Q: What does hybrid DFT (HSE06) give for a Bi-for-As substitution (Bi_As) in trigonal molybdenum monoarsenide (P3m1) (1 of 18 replaced)?
A: The DOS near EF (about ±0.4 eV) is 0.366 states/eV per atom.

Task: estimate the MACE-MPA-0 (machine-learned potential) result for the (110) surface of RhPt4Al5 (P4/m) (19.1 Å film).
Answer: γ_surf 1.62 J/m²

Q: What does r2SCAN+SOC give for a Zr-for-W substitution (Zr_W) (11-fold site) in monoclinic Al3W (C2/m) (with 6.25% zirconium)?
A: The DOS near EF (about ±0.4 eV) is 0.224 states/eV per atom.

Task: estimate the DFT-PBEsol result for the (100) surface of InAlAsSb (Pmn21) (6.5 Å film).
Answer: IP 5.15 eV

Q: What does M05-2X give for AgNCO (Cmcm)?
A: The calculated largest gap near EF is 6.170 eV and the calculated E_gap (HOMO-LUMO) is 6.170 eV.
Experiment gives it an optical gap of 4.0 eV (optical).

Q: What does optB86b-vdW give for a Zn-for-Al substitution (Zn_Al) in orthorhombic ordered Ga0.75Al0.25P0.75As0.25 (Pmm2) (1 of 4 replaced) (remark: doubtful: it includes the strain energy of another functional's geometry)?
A: The substitutional energy is 1.32 eV.

Task: estimate the rev-vdW-DF2 result for Se substituting for Br in PdBr2 (P42/mnm) (6.25% Se).
Answer: unit-cell edge length a 6.200 Å, c 3.873 Å, average nearest-neighbor distance at the 3-coordinate dopant site 2.507 Å and change in cell volume per atom -0.165 %

Q: What does DFT-PBEsol give for Pu4SeS3 (Pm-3m)?
A: The crystallographic density Dx is 11.01 g/cm^3, the average nearest-neighbor distance ⟨dNN⟩ is 2.789 Å, the unit-cell edge length a is 5.579 Å, the mean separation ⟨d⟩ between selenium and its 6 closest neighbors is 2.789 Å and the mean separation ⟨d⟩ between sulfur and its 6 closest neighbors is 2.789 Å.

Q: What does TM give for a neutral Ge vacancy (site 5 of 5) in Sn4Ge5Si7 (P3m1) (48-atom cell) (remark: doubtful: the moment doesn't fit the electron count, so bands are partly filled on this k-mesh)?
A: The total spin magnetic moment of the cell is 0.659 μ_B and the largest atomic spin magnetic moment is 0.094 μ_B.

Task: estimate the hybrid DFT (HSE06) result for the (100) surface of V6Mo (C2/m) (4.4 Å film).
Answer: calculated band gap 0.00 eV

Task: estimate the hybrid DFT (HSE06) result for the tetragonal rubidium silver bismuth chloride(100) surface (I4/m) (thickness t = 7.3 Å).
Answer: γ_surf 0.15 J/m²

Task: estimate the DFT (r2SCAN) result for Ag3Cu (P4/nmm).
Answer: enthalpy of formation 0.04 eV atom⁻¹

Task: estimate the TM result for the orthorhombic BaNCOI(001) surface (Pnma) (thickness t = 17.7 Å) (remark: doubtful: the result may have an error that comes from the set-up or the analysis).
Answer: electron affinity χ 1.94 eV

Q: What does DFT-PBEsol give for SrMg2Zn2In2 (R-3m)?
A: The volume is 23.6 Å3/atom.

Q: What does DFT (r2SCAN) give for a Ga-for-Ge substitution (Ga_Ge) in tetragonal W4TaGe2Si8 (I4/mmm) (with 12.5% gallium)?
A: The unit-cell edge length a is 3.237 Å, the c is 39.87 Å, the average nearest-neighbor distance at the 10-coordinate dopant site is 2.711 Å and the change in cell volume per atom is 0.000 %.

Q: What does PET-MAD-S 1.6 (machine-learned potential) give for rhombohedral Pt3Te2 (R32)?
A: The enthalpy of formation is -0.25 eV atom⁻¹.

Task: estimate the hybrid DFT (HSE06) result for the monoclinic Zn2Pb3S2Te3(010) surface (Cm) (thickness t = 4.1 Å).
Answer: IP 5.47 eV

Q: What does DFT-PBEsol give for the neutral Zr vacancy (V_Zr) in tetragonal AlZr2Sc (P4/mmm) (pure-element reservoirs, 32-atom supercell)?
A: The formation energy E_f is 2.08 eV.

Q: What does PET-OMat-S (machine-learned potential) give for orthorhombic Cd2Pd3MnTi2 (Fmmm)?
A: The bulk modulus B0 is 88 GPa.

Task: estimate the DFT-PBEsol result for tetragonal ordered PbSe0.8Te0.2 (I4/mmm).
Answer: volume 29.5 Å3/atom

Q: What does PET-OMat-S (machine-learned potential) give for tetragonal ZnNi2Co (P4/mmm)?
A: The Hill-averaged shear modulus GH is 76.91 GPa, the Hill Young's modulus EH is 201.0 GPa, the C11 is 290.1 GPa, the C12 is 80.40 GPa, the C13 is 148.7 GPa and the C33 is 225.1 GPa.

Task: estimate the hybrid DFT (HSE06) result for a Se-for-I substitution (Se_I) in a sheet of La2GeI2 (1 of 14 replaced) (remark: doubtful).
Answer: work function Φ 4.98 eV

Q: What does DFT (LDA) give for triclinic ordered KInI0.5Br2.5 (P1) (remark: doubtful)?
A: The electron effective mass m* is 0.49 m_e.

Q: What does DFT (LDA) give for the orthorhombic Hg3STe2(010) surface (Cmc21) (thickness t = 11.5 Å)?
A: The IP is 5.33 eV.